With PBE, we obtain for HgZnSeTe (space group R3m) (+1.2% biaxial strain in the (0001) plane) a cell parameter a of 4.453 Å, a unit cell dimension c of 21.27 Å, a density of 6.444 g cm⁻³, an average nearest-neighbor distance of 2.595 Å, a shortest center-to-vertex distance in the Se coordination polyhedron of 2.472 Å and a longest Se–X distance (X = first-shell neighbor) of 2.733 Å. Calculations on ScInAlN$_{3}$ (space group Imm2, #44) (uniaxial strain ε = +1.6% along [001]) with PBEsol yield an electron effective mass of 0.52 m0. With r²SCAN, we obtain for NaScSe2O6 (space group Pnma) (+2.25% shear strain between [010] and [100]) (remark: doubtful: the cells may differ in a second way, such as a distortion that only some of them made, so their differences needn't come from the stated change) an electron effective mass of 3.12 m0. With RPBE, we obtain for SnMgSeTe (space group P3m1) a formation enthalpy of -0.59 eV atom⁻¹. With r²SCAN, we obtain for MgCdSSe (space group P3m1, #156) a static dielectric constant κ of 7.9. Calculations on ordered Ge$_{0.75}$Si$_{0.25}$O$_{2}$ (space group P2/m, #10) ((010)-plane biaxial strain: +2.4%, cell clamped out of plane) with PW91 yield an electron effective mass of 0.25 m0. With PBE, we obtain for TiCoSi (space group Pnma, #62) (uniaxial strain ε = -3% along [010]) a cell volume per atom of 12.9 Å³ per atom. Calculations on ordered WS$_{0.75}$Se$_{1.25}$ (space group P3m1, #156) (-2% equibiaxial strain in (0001)) with r²SCAN+D3(BJ) yield an electron effective mass of 0.47 m0. Calculations on CuPt-ordered InAlP2 (space group R3m) with PBEsol+D3(BJ) yield a calculated bandgap of 1.22 eV. In the lab, In0.5Al0.5P (zincblende random alloy, F-43m) shows a smallest direct gap of 2.6 eV (film, low-temperature optical absorption). Calculations on Pt2Sb (space group P4/nmm) with TPSS yield a mean density of states in a window of roughly ±0.2 eV centred on E$_{F}$ of 0.468 states/eV per atom. Calculations on w-boron nitride (space group P6$_{3}$mc, #186) (+1.6% equibiaxial strain in (10$\bar{1}$0)) with PBEsol yield a unit cell dimension c of 4.273 Å, a density of 3.403 g cm⁻³, an average nearest-neighbor distance of 1.561 Å, a shortest center-to-vertex distance in the B coordination polyhedron of 1.561 Å, a longest B–X distance (X = first-shell neighbor) of 1.601 Å and a lattice strain perpendicular to the (10$\bar{1}$0) planes of -0.330 %. When unstrained BN (w-BN, P63mc) is measured, a = 2.55, c = 4.213 Å (298 K, X-ray structural analysis). When unstrained BN (wurtzite, P63mc) is measured, the density is 3.48 g/cm³ (300 K). Calculations on BaLaBiCl$_{8}$ (space group C2, #5) (uniaxial strain ∥ [010]: +2%, transverse dimensions constant) with PBEsol (remark: doubtful) yield an electron effective mass of 1.10 m0. With PBEsol, we obtain for ScIn$_{2}$GaO$_{6}$ (space group R3, #146) (-1.5% equibiaxial strain in (0001)) a cell volume per atom of 11.6 Å³ per atom. Calculations on Sc$_{2}$Hf$_{3}$C$_{4}$B (space group R3m, #160) with MACE-MPA-0 (machine-learned potential) yield a cell volume per atom of 13.1 Å³ per atom. Calculations on In$_{2}$AuSn (space group P3m1, #156) with PBEsol yield a mean density of states in a window of roughly ±0.2 eV centred on E$_{F}$ of 0.486 states/eV per atom. With PBE, we obtain for Ag$_{2}$TaNbO$_{6}$ (space group R3, #146) a calculated bandgap of 1.64 eV. Calculations on B2 nickel monoaluminide with PBEsol yield a cell parameter a of 2.862 Å, a density of 6.071 g cm⁻³ and an average nearest-neighbor distance of 2.478 Å. Experiment gives it a = 2.88 Å (B2, kappa-iii precipitate in cast nickel-aluminium bronze) and a density of 5.86 g/cm³. With PET-OMat-S+D3(BJ) (machine-learned potential), we obtain for W3MoSe8 (space group Pmm2) (+1.2% uniaxial strain along [010]) an energy relative to the unstrained structure of 0.473 meV per atom and a stress along the uniaxial loading direction (positive for tension) of 0.610 GPa. Calculations on Ti$_{3}$Nb (space group I4/mmm, #139) with PET-OMAD-S (machine-learned potential) yield a cell volume per atom of 16.8 Å³ per atom. With PBE, we obtain for LiLaPbP$_{2}$ (space group Pmmm, #47) a mean density of states in a window of roughly ±0.2 eV centred on E$_{F}$ of 0.297 states/eV per atom. Calculations on Mg$_{4}$H$_{2}$O$_{5}$ (space group P$\bar{3}$m1, #164) (uniaxial strain ε = +0.5% along [1$\bar{1}$00]) with PBE+D3(BJ) yield a cell volume per atom of 8.6 Å³ per atom. With LDA, we obtain for a two-dimensional structure of ordered MoS$_{0.5}$Se$_{1.5}$ (biaxially strained in plane by +2.25%) (remark: without LO-TO splitting) a highest phonon wavenumber at q = 0 (without LO–TO splitting) of 411 cm^-1. Calculations on bcc molybdenum with SCAN yield an average Fermi velocity of 8.266 10⁵ m/s. Calculations on HfMoN$_{2}$ (space group P$\bar{6}$m2, #187) with PBE (remark: without LO-TO splitting) yield a highest phonon wavenumber at q = 0 (without LO–TO splitting) of 507 cm^-1. Calculations on Sr$_{2}$TiNbO$_{6}$ (space group P4/mmm, #123) ([110]–[001] shear strain: +4.5%) with PBE yield a mean density of states in a window of roughly ±0.2 eV centred on E$_{F}$ of 0.194 states/eV per atom. Calculations on Al$_{2}$PBr (space group R3m, #160) with PBE+D3(BJ) (remark: without LO-TO splitting) yield a highest phonon wavenumber at q = 0 (without LO–TO splitting) of 482 cm^-1. Calculations on Sr3Bi2O8 (space group R-3m) (on the lattice of Sr3V2O8) with r²SCAN yield a calculated bandgap of 1.83 eV. With WC, we obtain for In$_{2}$NP (space group P$\bar{3}$m1, #164) a mean density of states in a window of roughly ±0.2 eV centred on E$_{F}$ of 0.401 states/eV per atom. Calculations on wurtzite AlN (space group P63mc) (+1.5% biaxial strain in the (0001) plane) with GLLB-SC yield a calculated minimum direct energy gap of 6.034 eV. As measured, unstrained AlN (adamantine, P63mc) has a band gap of 6.2 eV (300 K). With PBE, we obtain for CoNi3Si8 (space group Cmmm) (+2% biaxial strain in the (001) plane) a mean density of states in a window of roughly ±0.4 eV centred on E$_{F}$ of 0.243 states/eV per atom, an energy relative to the unstrained structure of 8.995 meV per atom and a mean in-plane stress (negative in compression) of 5.364 GPa. Calculations on MgCdAl4O8 (space group F-43m) (on the lattice of MgZnAl4O8) with PBE yield an electron effective mass of 0.37 m0. Calculations on Cs2TeBrF6 (space group Fm-3m) with WC (remark: doubtful: it includes the strain energy of another functional's geometry) yield a formation enthalpy of -2.12 eV atom⁻¹.